Calculations on Ta₂PbSiGe₄ [P4̄2m] (+2% biaxial strain in the (001) plane, other dimensions held) with r2SCAN meta-GGA yield a calculated band gap of 0.00 eV. Calculations on MgCd₃Sn₄O₈ [P3m1] with HSE06@PBE yield a calculated band gap of 0.86 eV. Calculations on HfZr₂MoN₄ [C2/m] with r2SCAN meta-GGA yield a calculated band gap of 0.00 eV. With HSE03, we obtain for PbGeZrTiO6 [Pmm2] (remark: doubtful: the step to a band edge, which was taken from another method's bands, may not hold here) a calculated band gap of 2.71 eV. With PBE+D3(BJ), we obtain for CsRbSr₂I₆ [P4/mmm] (at 2 GPa) a calculated band gap of 3.66 eV. As measured, unstrained InGaP2 (R3m) has a band gap of 1.8 eV (spontaneously ordered sample, approximate value). With DFT-LDA, we obtain for InGaP2 [R3m] (on the lattice of InGaAs2) a calculated band gap of 0.00 eV. Calculations on Ge2Sb2S5 [Cm] with DFT (PBEsol) (remark: doubtful: the gap is so narrow that the bands may be crossed or inverted) yield a calculated band gap of 0.07 eV. Calculations on CdRuPAs [R3m] with r2SCAN meta-GGA yield a calculated band gap of 0.00 eV. Calculations on Cs₂ZrBr₃I₃ [R3m] (+3% biaxial strain in the (0001) plane, other dimensions held) with HSE06@PBE yield a calculated band gap of 3.40 eV. Experimentally, Si3N4 (Fd-3m) has a band gap of 4.8 eV (c (cubic)). Calculations on γ-Si₃N₄ with HSE06@PBE yield a calculated band gap of 4.66 eV. With AM05, we obtain for Ca₃P₂ [P3̄m1] a calculated band gap of 0.90 eV. With r²SCAN+D3(BJ)-ATM, we obtain for Ti₅Se₄ [I4/m] a calculated band gap of 0.00 eV. Calculations on MgZnSi₂As₄ [I4̄] (-2.4% uniaxial strain along [110]) with HSE06@PBE yield a calculated band gap of 1.86 eV. With DFT (PBEsol), we obtain for TaWC₂ [C2/m] a calculated band gap of 0.00 eV. With DFT (PBE), we obtain for LuYO₃ [P3m1] (on the lattice of LaYO3) a calculated band gap of 3.82 eV. With DFT (PBE), we obtain for Cd2SSe [R3m] a calculated band gap of 0.56 eV. As measured, InSe (R3m) has a band gap of 1.26 eV (γ, single crystal, 300 K, direct). With r²SCAN+D3(BJ)-ATM, we obtain for γ-InSe [R3m] a calculated band gap of 0.84 eV. Calculations on MgZn₃SSe₃ [Pm] (+2% biaxial strain in the (001) plane) with PBE0@PBE yield a calculated band gap of 3.27 eV. With DFT (PBE), we obtain for ZrSi₆C₇ [R3m] a calculated band gap of 0.89 eV. With AM05, we obtain for Ta2NbAsO10 [Pm] (at 10 GPa) (remark: doubtful: the gap is so narrow that the bands may be crossed or inverted) a calculated band gap of 0.09 eV. Calculations on CaSn₃O₄ [Cm] (at 2 GPa) with B3LYP yield a calculated band gap of 2.16 eV. Calculations on Co₃Pt₃Al₂ [Fmmm] (no spin) with WC yield a calculated band gap of 0.00 eV. With DFT (PBE), we obtain for Mo3Nb3Al2C4 [P-3m1] a calculated band gap of 0.00 eV. When unstrained SiO2 (quartz, P3121) is measured, the band gap is 9.0 eV (approximate). With GW (G0W0 from PBE), we obtain for SiO₂ [C222₁] (+3% uniaxial strain along [001]) a calculated band gap of 8.70 eV. Calculations on LiNa2CuTe2 [P-6m2] (on the lattice of LiNa2CuSe2) with HSEsol yield a calculated band gap of 2.05 eV. With PBE+U, we obtain for GeSi₂O₆ [C2] (on the lattice of SnSi2O6) a calculated band gap of 4.20 eV. With r2SCAN meta-GGA, we obtain for MgAlSi [P4/nmm] a calculated band gap of 0.00 eV. Calculations on Ag4STe [R-3m] with r2SCAN meta-GGA yield a calculated band gap of 0.00 eV. As measured, FeSi2 (beta (orthorhombic), Cmce) has a band gap of 0.81 eV (single crystal, 4 K, optical transmission). Calculations on CaF2-type FeSi₂ with DFT (PBEsol) yield a calculated band gap of 0.00 eV. As measured, SnO2 (P42/mnm) has a band gap of 3.59 eV (rutile). Calculations on rutile SnO₂ with HSE06 hybrid DFT yield a calculated band gap of 2.34 eV. Experiment gives AlF3 (R-3c) a band gap of 11.0 eV (approximate value). Calculations on AlF3 [Pm-3m] with DFT (PBEsol) yield a calculated band gap of 7.56 eV. Experiment gives unstrained ZrSiO4 (body-centred tetragonal, I41/amd) a band gap of 6.5 eV (approximate experimental value). Calculations on ZrSiO₄ [I4₁/amd] (+1.5% biaxial strain in the (100) plane) with HSE06@PBE yield a calculated band gap of 6.71 eV.